cubic CdO [Fm-3m, no. 225], -1.6% [001] uniaxial strain by DFT-LDA (remark: without LO-TO splitting) -> ω_max(Γ) 337 cm-1 [observed: unstrained CdO (rocksalt, Fm-3m): highest zone-centre phonon 262 cm⁻¹ (infrared measurements)]
cubic Mg2Sc6BO [Fm-3m, no. 225] by GGA-PBEsol (remark: without LO-TO splitting) -> ω_max(Γ) 485 cm-1
Ba2LuTaO6 [Fm-3m] by HSE (remark: doubtful: the cell's symmetry or starting geometry may have kept it from a lower structure; without LO-TO splitting) -> ω_max(Γ) 837 cm-1
NaCa2PO [P4/mmm] by PET-OMAD-S+D3(BJ) (machine-learned potential) (remark: without LO-TO splitting) -> ω_max(Γ) 528 cm-1
tetragonal KAgC2 [P4/mmm, no. 123], -0.75% (110) biaxial strain by PET-OMat-S (machine-learned potential) (remark: without LO-TO splitting) -> ω_max(Γ) 1984 cm-1 [observed: unstrained KAgC2 (P4/mmm): highest zone-centre phonon 1963 cm⁻¹ (Raman)]
L10 MnAl by AM05 (remark: without LO-TO splitting) -> ω_max(Γ) 351 cm-1
cubic CuRh2Al [Fm-3m, no. 225] by r²SCAN (remark: without LO-TO splitting) -> ω_max(Γ) 306 cm-1
cubic Mg2Si [Fm-3m, no. 225], -1% (111) biaxial strain by SevenNet-0+D3(BJ) (machine-learned potential) (remark: without LO-TO splitting) -> ω_max(Γ) 267 cm-1 [observed: unstrained Mg2Si (Fm-3m): highest zone-centre phonon 266.9 cm⁻¹ (300 K, infrared-active TO mode)]